Computed values

- cadmium thiogallate (CdGa₂S₄), at 6 GPa: PBEsol mean electron mass 0.23 electron masses [expt.: CdGa2S4 (I-4) at ambient pressure: electron mass 0.19 m_e (single crystal, in the basal plane, 10 K, analysis of measured exciton spectra)]
- ZrPtGe (space group F4̄3m): LDA mean electron mass 1.10 electron masses
- Hf₃ZrNi₄Sn₄ (space group P4̄3m): PBEsol mean electron mass 0.51 electron masses
- Ca₂ZnN₂ (space group I4/mmm), +1.6% biaxial strain in the (001) plane, other dimensions held: PBEsol mean electron mass 1.28 electron masses
- Sc3AlN4 (space group I4/mmm), -1% biaxial strain in the (001) plane: LAK (remark: doubtful) mean electron mass 0.29 electron masses
- hexagonal Li₃P (space group P6₃/mmc), -1% biaxial strain in the (11-20) plane: PBE mean electron mass 0.29 electron masses
- α-CaF₂, at 20 GPa: RPBE mean electron mass 0.57 electron masses
- NaTaN2 (space group R-3m): LDA mean electron mass 0.60 electron masses
- delafossite AgInO₂ (space group R3̄m), +1.2% biaxial strain in the (0001) plane: GLLB-SC mean electron mass 0.34 electron masses
- BeZnS₂ (space group P4̄m2): GLLB-SC mean electron mass 0.44 electron masses
- NaInO2 (space group R-3m): SCAN mean electron mass 0.29 electron masses
- Y₂ScInN₄ (space group R3̄m): PBEsol mean electron mass 0.39 electron masses